NaAu4Ga2 (P21/c): calculated and measured properties

### Volume
| source | value | notes |
|---|---|---|
| DFT-r2SCAN | 18.31 Å³/atom | calculated |
| r2SCAN+rVV10 | 17.99 Å³/atom | calculated |
| lab | 18.04 Å³/atom | 293 K, diffraction |